PBEsol predicts that LiCuO (Cmcm) has an E_f of -1.10 eV/atom. Experimentally, LiCuO (I4/mmm) has a formation enthalpy of -391.1 kJ/mol (powder, 298 K, HCl solution calorimetry at room temperature).

PBEsol predicts that Au5Ca (#191) (lattice fixed to that of BaAu5) has a calculated bandgap of 0.00 eV. In the lab, unstrained Au5Ca (AuBe5 type, F-43m) shows a band gap of 0 eV (a metal, no gap).

PBE gives CaO6SrZr2 (#123) (remark: doubtful: it includes the strain energy of another functional's geometry) an E_f of -3.19 eV/atom.

PBEsol gives Mo2NbTi (#44) (under uniaxial strain of +1.6% in the [100] direction) an atomic volume of 16.0 Å³ per atom.

PBE predicts that TaWCrC (P-6m2) (remark: doubtful: it includes the strain energy of another functional's geometry) has an E_f of 0.08 eV/atom.

PBEsol gives Sr3O2Se (P-3m1) a lowest zone-center optical phonon frequency (negative if imaginary) of 79.15 1/cm, a relative permittivity ε_r (electronic contribution, averaged over directions) of 4.852 and a direction-averaged n(0) of 2.203.

PET-MAD-S 1.6+D3(BJ) (machine-learned potential) predicts that ScInN2 (R-3m) has a G_VRH of 119.5 GPa, an E_VRH of 299.0 GPa, a c11 of 396.4 GPa, a c12 of 113.2 GPa, a c13 of 100.6 GPa and a c33 of 384.4 GPa.

LAK predicts that AuCu2InSn2 (#107) has a mean density of states in a window of roughly ±0.2 eV centred on E_F of 0.322 states/eV per atom.

rev-vdW-DF2 predicts that HSi (#164) ((0001)-plane biaxial strain: -2%) has a lowest zone-center optical phonon frequency (negative if imaginary) of 398.5 1/cm.

LDA gives PdPtNi2O4 (C2/m) (+1.2% biaxial strain in the (100) plane) a mean density of states in a window of roughly ±0.2 eV centred on E_F of 0.683 states/eV per atom, a strain energy E_s of 2.912 meV per atom and a mean in-plane normal stress in the tension-positive convention of 4.037 GPa.

rigid-ion Morse (force field) predicts that BaCaO6Ti2 (#123) ((001)-plane biaxial strain: +4.5%) has a strain energy E_s of 34.13 meV per atom and a mean in-plane normal stress in the tension-positive convention of 9.356 GPa.

rigid-ion Morse (force field) predicts that Ba2O6SnTi (#99) (remark: doubtful) has an atomic volume of 13.4 Å³ per atom.

r2SCAN predicts that C6MoSi2Ti3 (#5) ((001)-plane biaxial strain: -1%) has a lattice parameter a of 10.14 angstrom, a cell length b of 4.531 angstrom, a unit-cell parameter c of 6.604 angstrom, a ρ of 4.224 g cm⁻³, a ⟨d_NN⟩ of 1.938 angstrom and a distance from molybdenum to the closest atom in its first coordination shell of 1.985 angstrom.

PBEsol gives Ba2Cu3LuO6 (#123) ((001)-plane biaxial strain: -1.6%) a strain energy E_s of 6.937 meV per atom and a mean in-plane normal stress in the tension-positive convention of -5.133 GPa.

PET-OMAD-S (machine-learned potential) predicts that K3TaO8 (I-42m) (-0.8% biaxial strain in the (001) plane) has a strain energy E_s of 0.575 meV per atom and a mean in-plane normal stress in the tension-positive convention of -0.765 GPa.

GFN1-xTB (tight binding) gives Mo2NbS8W (#25) (under uniaxial strain of +0.8% in the [100] direction) a calculated bandgap of 0.00 eV.

PBEsol predicts that Al2AsP (#160) (under uniaxial strain of +3% in the [0001] direction) has a strain energy E_s of 8.000 meV per atom and a uniaxial stress (tension positive) of 4.000 GPa.

TPSS gives Mo5Ni (#187) a mean density of states in a window of roughly ±0.2 eV centred on E_F of 1.132 states/eV per atom.

PBE gives a sheet of GaSe an electron effective mass m* of 0.16 m0.

SevenNet-0+D3(BJ) (machine-learned potential) gives a sheet of ZrS2 (+2% biaxial strain in its plane) a strain energy E_s of 7.767 meV per atom and an average in-plane stress σ_2D (+ tensile, − compressive) of 1.562 N/m.

PBE gives CrN2Ta (#164) (lattice fixed to that of TaMoN2) a ⟨d_NN⟩ of 2.176 angstrom and a ⟨d_NN⟩ (Cr site, 6-fold coordination) of 2.141 angstrom.

PBEsol gives SnSiO4 (Cmmm) (-0.75% biaxial strain in the (001) plane) a lattice parameter a of 6.228 angstrom, a cell length b of 6.389 angstrom, a unit-cell parameter c of 2.972 angstrom, a ρ of 5.920 g cm⁻³, a ⟨d_NN⟩ of 1.833 angstrom and a distance from silicon to the closest atom in its first coordination shell of 1.747 angstrom.

r2SCAN predicts that Ba2ZnTeO6 (Fm-3m) has a calculated lowest direct bandgap of 1.603 eV.

PBE gives CoGeTi (#189) ((11-20)-plane biaxial strain: -1.2%) an atomic volume of 13.6 Å³ per atom.

PBE gives CN3Ti4 (#65) a ρ of 5.245 g cm⁻³, a ⟨d_NN⟩ of 2.125 angstrom, a lattice parameter a of 6.040 angstrom, a cell length b of 8.538 angstrom, a unit-cell parameter c of 3.014 angstrom and a ⟨d_NN⟩ (Ti site, 6-fold coordination) of 2.134 angstrom.

r2SCAN gives AlGa5N5P (#156) a mean density of states in a window of roughly ±0.4 eV centred on E_F of 0.040 states/eV per atom.

TPSS gives NaSH (Pbcm) a calculated lowest direct bandgap of 3.471 eV.

MACE-MPA-0 (machine-learned potential) gives CdMnSe2 (#166) ((0001)-plane biaxial strain: +2.4%) a strain energy E_s of 7.606 meV per atom and a mean in-plane normal stress in the tension-positive convention of 2.262 GPa.

PBEsol predicts that AsIn4P3 (#8) ((001)-plane biaxial strain: +0.5%) has an atomic volume of 26.2 Å³ per atom.

LDA predicts that SnGeS2 (Cm) (-1.5% biaxial strain in the (001) plane) (remark: doubtful) has a unit-cell parameter c of 6.836 angstrom, a distance from sulfur to the closest atom in its first coordination shell of 2.612 angstrom, a longest S–neighbour distance in the first coordination sphere of 2.856 angstrom and a lattice strain Δd/d_0 of the (001) planes of 1.512 %.

PBE gives N7Ti6Zr (#12) ((001)-plane biaxial strain: -1.5%) a mean density of states in a window of roughly ±0.4 eV centred on E_F of 0.393 states/eV per atom.

r2SCAN+D3(BJ) gives F2HP (#19) ((001)-plane biaxial strain: +1%) an atomic volume of 12.4 Å³ per atom.